DFT results

compound  symmetry  system  experimental value  method  volume [Å³ per atom]
hexagonal MnAl₂Si  P6₃/mmc, no. 194  -  -  r²SCAN  13.7
monoclinic Bi₂₃TcTe₂₄Se₂₄  Cm, no. 8  -  -  r²SCAN  34.0
LaCuSi  P63/mmc  -  volume 21.41 Å³/atom (diffraction)  r²SCAN  21.5
hexagonal LiMoN₂  P6₃/mmc, no. 194  -  -  r²SCAN  9.5
breyite (CaSiO3)  P-1  -  volume 13.26 Å³/atom (diffraction)  r²SCAN  12.5
orthorhombic V₃C  Cmcm, no. 63  -  -  r²SCAN  10.7
monoclinic Cu₂HfSe₃  C2/m, no. 12  -  -  r²SCAN  20.9
Ti4AgGaC2  P-6m2  -  -  r²SCAN  13.9
Sr23MgSn4O32  Cmmm  -  -  r2SCANh  17.0
tetragonal Bi₂OSe₂  P4/nmm, no. 129  -  -  HSE06+D3  22.9
2H-niobium disulfide  -  no spin  -  r2SCAN+D4  19.6
monoclinic Sc₆Se₂S₃  C2/m, no. 12  -  -  r2SCAN+rVV10  19.6
trigonal Y₃Zr₂N₄  P3̄m1, no. 164  -  -  r²SCAN  15.2
BiCuSe2  Pnma  -  -  r2SCAN+rVV10  24.6
rhombohedral Ti₈C₄N  R3̄m, no. 166  -  -  r²SCAN  12.2
Sc3As2  Pnma  -  volume 20.49 Å³/atom (diffraction)  r²SCAN  20.6